First-principles data

1. SnSSe [P-3m1], Se-site Bi, biaxially strained by -0.8% in the ordered crystal's own (0001) plane, 1 out of 8: PBE+D3(BJ) lattice constant a 3.725 Å, lattice constant c 12.09 Å, mean distance from the doped site to its 3 nearest neighbours 3.157 Å, change in volume per atom 1.543 %
2. Co [Fm-3m]: PBEsol lattice constant a 3.460 Å, density 9.446 g/cm³, mean distance to the nearest neighbour 2.447 Å, shortest distance between two atoms 2.447 Å; vs lab value: a = 3.537 Å, density 8.8 g/cm³ (fcc, 298 K)
3. beta-W: PBEsol lattice constant a 5.032 Å, density 19.16 g/cm³, mean distance to the nearest neighbour 2.590 Å, shortest distance between two atoms 2.516 Å; vs lab value: a = 5.048 Å (A15, 293 K), density 19.1 g/cm³ (β (A15, Cr3Si type), pycnometric)
4. FeI2 [P-3m1]: rev-vdW-DF2 lattice constant a 3.958 Å, lattice constant c 6.630 Å; vs lab value: a = 4.05 Å (CdI2 type)